In experiments on HfSe2 (P-3m1), the band gap is 1.13 eV (CdI2 type, indirect, optical absorption). r²SCAN+rVV10 predicts that 1T-HfSe2 (P-3m1, trigonal) has a theoretical band gap of 0.81 eV.
DFT-r2SCAN gives ordered Cs0.2K0.2Na0.6H (Cm, monoclinic) a ΔEf of -0.22 eV per atom.
PET-OMat-S (machine-learned potential) gives Cu2Si (P4/nmm, tetragonal) a ΔEf of 0.03 eV per atom.
DFT-HSE06 predicts that CsRbK2MgAs2 (R3m) has a volume per atom of 43.2 Å³ per atom.
DFT-r2SCAN predicts that ordered Zr2Ge0.5Si0.5 (I422, tetragonal) (ε_biax = -3% in the (100) plane) has an electronic DOS in a window of about ±0.2 eV centered on the Fermi energy of 0.421 states/eV per atom, an energy difference ΔE with respect to the unstrained lattice of 31.89 meV atom⁻¹ and a mean biaxial stress (tension positive) of -9.045 GPa.
When unstrained CdTe (F-43m) is measured, the highest zone-centre phonon is 141 cm⁻¹ (Raman scattering). PBEsol+D3 predicts that CdTe ([110] axis strained uniaxially by -1.6%) (remark: without LO-TO splitting) has a highest-frequency Γ mode without LO–TO splitting of 159 cm⁻¹.
optB88-vdW predicts that NiRu2 (P-3m1) has a resistivity–mean free path product in the basal plane of 3.881 10⁻¹⁶ Ω m² and a ρ0 × λ (∥ c) of 6.070 10⁻¹⁶ Ω m².
vdW-DF3-opt2 gives Sc3RuAg2 (P4/mmm) (+2% uniaxial strain along [001], other dimensions held) an electronic DOS in a window of about ±0.2 eV centered on the Fermi energy of 0.736 states/eV per atom, an energy difference ΔE with respect to the unstrained lattice of 2.899 meV atom⁻¹ and a uniaxial stress (tension positive) of 2.368 GPa.
r²SCAN+SOC predicts that In2Al3As3Bi2 (Imm2, orthorhombic) has an electronic DOS in a window of about ±0.2 eV centered on the Fermi energy of 0.011 states/eV per atom.
DFT-PBEsol predicts that ordered RbMg0.5Cd0.5As (P-4m2, tetragonal) has an average electron effective mass of 0.08 mₑ.
AM05 gives Sr2BiH2 (I4/mmm) an electronic DOS in a window of about ±0.2 eV centered on the Fermi energy of 0.159 states/eV per atom.
DFT-r2SCAN gives Mg3V2O8 (Cmce, orthorhombic) ([001] axis strained uniaxially by +3.6%) (remark: without LO-TO splitting) a highest-frequency Γ mode without LO–TO splitting of 923 cm⁻¹.